Simulation summary

orthorhombic Cr2TaNbO8 [Amm2] by PBE+U -> atomic volume 11.3 Å³ per atom
CdBe3S2Se2 [P3m1] by PET-OMAD-S (machine-learned potential) -> atomic volume 18.0 Å³ per atom
orthorhombic MnNiPt2O6 [Pbam] by PBE+U -> atomic volume 11.3 Å³ per atom
rhombohedral ordered Hg0.5Zn0.5Te [R3m] by r²SCAN -> atomic volume 31.8 Å³ per atom
tetragonal TiTaMo6 [P4/mmm], at a pressure of 1.5 GPa by EAM (force field) -> atomic volume 15.9 Å³ per atom
CaF2-type NiSi2, at a pressure of 4 GPa by PBEsol -> atomic volume 12.8 Å³ per atom [experiment: NiSi2 (Fm-3m) at ambient pressure: volume = 13.17 Å³/atom (diffraction)]
MgZnSe2 [R-3m] by PET-MAD-S 1.6 (machine-learned potential) -> atomic volume 19.7 Å³ per atom
wurtzite BP [P63mc], -2% biaxial strain in the (0001) plane by PET-OMat-S+D3(BJ) (machine-learned potential) -> atomic volume 11.0 Å³ per atom [experiment: unstrained BP (F-43m): volume = 11.68 Å³/atom (diffraction)]
La2MoN2O2 [P-6m2], at 6 GPa by PBEsol -> atomic volume 14.3 Å³ per atom
orthorhombic Ta3Al5 [Pmmm] by PBE -> atomic volume 16.4 Å³ per atom
orthorhombic ReMo3S8 [Imm2] by GFN1-xTB (tight binding) (remark: doubtful: it relaxed to a cell whose proportions differ from the given one's by over 8%) -> atomic volume 17.7 Å³ per atom
orthorhombic PdSeS [Pca2_1], under biaxial strain of +1.5% in the (010) plane by rev-vdW-DF2 -> atomic volume 20.0 Å³ per atom
SrTiO3 [P4/mbm] by PBEsol -> atomic volume 11.9 Å³ per atom [experiment: SrTiO3 (Pm-3m): volume = 11.91 Å³/atom (diffraction)]
VAl3O6 [R3], +1% biaxial strain in the (0001) plane by PET-OMat-S+D3(BJ) (machine-learned potential) -> atomic volume 9.2 Å³ per atom
Na4SbCoO5 [Cmcm] by PBE+U -> atomic volume 14.1 Å³ per atom
tetragonal CsWN2F [P4/mmm] by r²SCAN -> atomic volume 14.8 Å³ per atom
Nb2GeSn [P3m1] by PBE -> atomic volume 20.8 Å³ per atom
trigonal Ge2SbAlTe5 [P3m1], P3m1 configuration, 40% heteroatomic pairs by rev-vdW-DF2 -> atomic volume 28.8 Å³ per atom
Ti4HgPbC2 [P-6m2], +1% biaxial strain in the (11-20) plane by PBEsol -> atomic volume 15.0 Å³ per atom
ZrSi2N4 [Pm] by PBEsol -> atomic volume 12.1 Å³ per atom
monoclinic Ba2SrTi3O9 [Pm], under biaxial strain of +1.6% in the (001) plane by PET-MAD-S 1.6 (machine-learned potential) -> atomic volume 12.8 Å³ per atom
trigonal MgCdSn2O4 [P3m1] by PET-OMat-S (machine-learned potential) -> atomic volume 18.4 Å³ per atom
rutile MnF2 [P42/mnm] by CHGNet 0.3.0 (machine-learned potential) -> atomic volume 13.7 Å³ per atom [experiment: volume = 13.10 Å³/atom (diffraction)]
orthorhombic LiPt4Au2Cd [Pmmm], under biaxial strain of -1.2% in the (001) plane by LDA -> atomic volume 15.2 Å³ per atom